- AgLiWO4 (C2), ordered, space group I-4: DFT-PBEsol cell parameter a 7.129 Å, cell length b 8.573 Å, c-axis lattice parameter 5.041 Å, density 5.528 g/cm³, avg. NN distance rNN 1.890 Å
- NaAlSnPbO6 (R3): DFT-HSE06 cell parameter a 5.282 Å, c-axis lattice parameter 14.50 Å, density 6.710 g/cm³, avg. NN distance rNN 1.986 Å
- Ag2TiF6 (P-31m): DFT-PBEsol cell parameter a 5.433 Å, c-axis lattice parameter 5.018 Å, density 4.888 g/cm³, avg. NN distance rNN 2.003 Å
- Cd2Zn3S2Te3 (R3m), +2% isotropic strain within the (0001) plane: DFT-HSE06 cell parameter a 4.348 Å, c-axis lattice parameter 51.82 Å, density 5.096 g/cm³, avg. NN distance rNN 2.574 Å, shortest bond length from Te to its first coordination sphere 2.640 Å, maximum first-shell Te–neighbour separation r_max 2.812 Å
- MnPd11 (Immm): DFT-PBEsol (remark: not the ground state) cell parameter a 3.865 Å, cell length b 7.745 Å, c-axis lattice parameter 11.60 Å, density 11.72 g/cm³, avg. NN distance rNN 2.706 Å, shortest bond length from Pd to its first coordination sphere 2.694 Å
- C18H10Cl2N2O4 (P2_1/c): rVV10 cell parameter a 12.13 Å, c-axis lattice parameter 17.44 Å, density 1.779 g/cm³, avg. NN distance rNN 1.211 Å, lattice angle β of the conventional cell 114.2 degrees
- WPO4F (C2/c), +2% isotropic strain within the (001) plane: DFT-r2SCAN cell parameter a 7.186 Å, cell length b 8.055 Å, c-axis lattice parameter 7.369 Å, density 5.193 g/cm³, avg. NN distance rNN 1.668 Å, shortest bond length from W to its first coordination sphere 1.998 Å
- Ca2WSeO8 (P2/c): DFT-HSE06 cell parameter a 5.167 Å, cell length b 11.53 Å, c-axis lattice parameter 5.200 Å, density 5.048 g/cm³, avg. NN distance rNN 1.835 Å, lattice angle β of the conventional cell 90.02 degrees
- K4TlInCl6 (C2/m), +0.5% isotropic strain within the (010) plane: DFT-HSE06 cell parameter a 7.861 Å, cell length b 13.55 Å, c-axis lattice parameter 7.861 Å, density 2.896 g/cm³, avg. NN distance rNN 3.177 Å, shortest bond length from Cl to its first coordination sphere 3.164 Å
- TiCu6Al6 (Immm): DFT-r2SCAN cell parameter a 4.968 Å, cell length b 8.371 Å, c-axis lattice parameter 8.448 Å, density 5.586 g/cm³, avg. NN distance rNN 2.522 Å
- LaCuGe (P-6m2): DFT-r2SCAN cell parameter a 4.239 Å, c-axis lattice parameter 4.250 Å, density 6.907 g/cm³, avg. NN distance rNN 2.712 Å, shortest bond length from La to its first coordination sphere 3.241 Å, maximum first-shell La–neighbour separation r_max 3.241 Å
- Mg6Pd2AlGa (Pmm2), +0.5% uniaxial strain along [010]: DFT-r2SCAN cell parameter a 4.508 Å, cell length b 7.956 Å, c-axis lattice parameter 5.323 Å, density 3.961 g/cm³, avg. NN distance rNN 2.603 Å, shortest bond length from Ga to its first coordination sphere 2.498 Å
- Ca2V3O8 (C2/m), -1.5% isotropic strain within the (001) plane: DFT-HSE06 cell parameter a 10.98 Å, cell length b 6.077 Å, c-axis lattice parameter 4.899 Å, density 3.915 g/cm³, avg. NN distance rNN 1.907 Å, shortest bond length from Ca to its first coordination sphere 2.266 Å
- Hg5SnSe4Te2 (Pmm2): DFT-r2SCAN cell parameter a 3.739 Å, cell length b 12.23 Å, c-axis lattice parameter 6.976 Å, density 8.808 g/cm³, avg. NN distance rNN 2.889 Å
- ZrTiGe (P-62m), at 10 GPa: DFT-r2SCAN cell parameter a 7.169 Å, c-axis lattice parameter 3.524 Å, density 6.724 g/cm³, avg. NN distance rNN 2.684 Å, shortest bond length from Zr to its first coordination sphere 2.601 Å, maximum first-shell Zr–neighbour separation r_max 2.660 Å
- C8H20AsLiO4 (C2/c), at 9 GPa: r2SCAN+D3(BJ) cell parameter a 11.53 Å, cell length b 7.037 Å, c-axis lattice parameter 10.85 Å, density 1.979 g/cm³, avg. NN distance rNN 1.189 Å, shortest bond length from C to its first coordination sphere 1.081 Å
- Mn2FeAs (F-43m): DFT-PBEsol cell parameter a 5.637 Å, density 8.925 g/cm³, avg. NN distance rNN 2.441 Å, shortest bond length from As to its first coordination sphere 2.441 Å, maximum first-shell As–neighbour separation r_max 2.441 Å
- Na4TeO5 (I4): DFT-HSE06 cell parameter a 7.302 Å, c-axis lattice parameter 4.854 Å, density 3.843 g/cm³, avg. NN distance rNN 2.054 Å
- CaIn2GeO6 (R-3), R-3 order with 40% unlike pairs: DFT-r2SCAN cell parameter a 5.340 Å, c-axis lattice parameter 16.17 Å, density 5.470 g/cm³, avg. NN distance rNN 2.012 Å
- TiCr2AlC2 (P6_3/mmc): DFT-PBEsol cell parameter a 2.882 Å, c-axis lattice parameter 17.68 Å, density 5.300 g/cm³, avg. NN distance rNN 2.096 Å, shortest bond length from C to its first coordination sphere 1.944 Å, maximum first-shell C–neighbour separation r_max 2.126 Å; vs measured: a = 2.926, c = 17.867 Å (295 K, powder X-ray diffraction), density = 5.04 g/cm³ (ceramic)
- Ti2Cr2CN3 (Cmm2), +0.5% uniaxial strain along [001]: DFT-r2SCAN cell parameter a 4.216 Å, cell length b 4.218 Å, c-axis lattice parameter 8.420 Å, density 5.629 g/cm³, avg. NN distance rNN 2.056 Å, shortest bond length from Cr to its first coordination sphere 2.014 Å
- Zr4PSe5 (C2/m), +2.4% isotropic strain within the (001) plane: DFT-r2SCAN cell parameter a 16.96 Å, cell length b 3.851 Å, c-axis lattice parameter 7.538 Å, density 5.470 g/cm³, avg. NN distance rNN 2.665 Å, shortest bond length from Se to its first coordination sphere 2.683 Å
- Sr2RhCdN (P4/mmm), under uniaxial strain of +1% in the [001] direction: DFT-r2SCAN cell parameter a 5.451 Å, c-axis lattice parameter 3.864 Å, density 5.852 g/cm³, avg. NN distance rNN 2.531 Å, shortest bond length from Rh to its first coordination sphere 1.932 Å, maximum first-shell Rh–neighbour separation r_max 1.932 Å
- Fe3Ir (P6_3/mmc), +1.5% isotropic strain within the (0001) plane: DFT-r2SCAN cell parameter a 5.141 Å, c-axis lattice parameter 3.942 Å, density 13.24 g/cm³, avg. NN distance rNN 2.445 Å, shortest bond length from Ir to its first coordination sphere 2.513 Å, maximum first-shell Ir–neighbour separation r_max 2.572 Å
- rambergite (MnS), 1 GPa: DFT-PBEsol (remark: not the ground state) cell parameter a 3.905 Å, c-axis lattice parameter 6.295 Å, density 3.475 g/cm³, avg. NN distance rNN 2.379 Å, shortest bond length from S to its first coordination sphere 2.379 Å, maximum first-shell S–neighbour separation r_max 2.388 Å; vs measured: MnS (wurtzite, P63mc) at ambient pressure: a = 3.976, c = 6.432 Å (red form), density = 3.248 g/cm³
- Sn2BiNbO6 (R3): r2SCAN+rVV10 cell parameter a 5.550 Å, c-axis lattice parameter 19.71 Å, density 6.018 g/cm³, avg. NN distance rNN 2.063 Å, shortest bond length from O to its first coordination sphere 1.985 Å, maximum first-shell O–neighbour separation r_max 2.353 Å
- PdAu2Zn5 (I4/mmm), 8 GPa: DFT-r2SCAN cell parameter a 4.143 Å, c-axis lattice parameter 13.13 Å, density 12.19 g/cm³, avg. NN distance rNN 2.614 Å, shortest bond length from Zn to its first coordination sphere 2.599 Å, maximum first-shell Zn–neighbour separation r_max 2.930 Å
- Cu2CoSnS4 (Fmm2): DFT-PBEsol cell parameter a 7.528 Å, cell length b 7.561 Å, c-axis lattice parameter 10.47 Å, density 4.826 g/cm³, avg. NN distance rNN 2.252 Å, shortest bond length from S to its first coordination sphere 2.205 Å; vs measured: Cu2CoSnS4 (tetragonal, I-42m): density = 4.56 g/cm³ (calculated from lattice parameters, X-ray)
- α-SnSe (Pnma), under uniaxial strain of +0.75% in the [001] direction: r2SCAN+rVV10 cell parameter a 11.57 Å, cell length b 4.118 Å, c-axis lattice parameter 4.606 Å, density 5.980 g/cm³, avg. NN distance rNN 2.758 Å, shortest bond length from Se to its first coordination sphere 2.758 Å; vs measured: SnSe (orthorhombic GeSe-type, Pnma): a = 11.507, b = 4.155, c = 4.447 Å (Pnma setting, powder diffraction, on the paper's own axes); unstrained SnSe (Pnma): density = 6.179 g/cm³ (273 K)
- Ba2Cr4As4N (Pmmm), ferromagnetically ordered: DFT-r2SCAN cell parameter a 3.989 Å, cell length b 6.955 Å, c-axis lattice parameter 8.257 Å, density 5.773 g/cm³, avg. NN distance rNN 2.471 Å
- CrAu4 (I4/m), all spins aligned parallel: DFT-PBEsol cell parameter a 6.409 Å, c-axis lattice parameter 4.007 Å, density 16.95 g/cm³, avg. NN distance rNN 2.825 Å
- NiInSn (P4mm), 4 GPa: DFT-r2SCAN cell parameter a 3.101 Å, c-axis lattice parameter 11.49 Å, density 8.780 g/cm³, avg. NN distance rNN 2.760 Å, mean Ni-site bond distance (CN = 12) 2.827 Å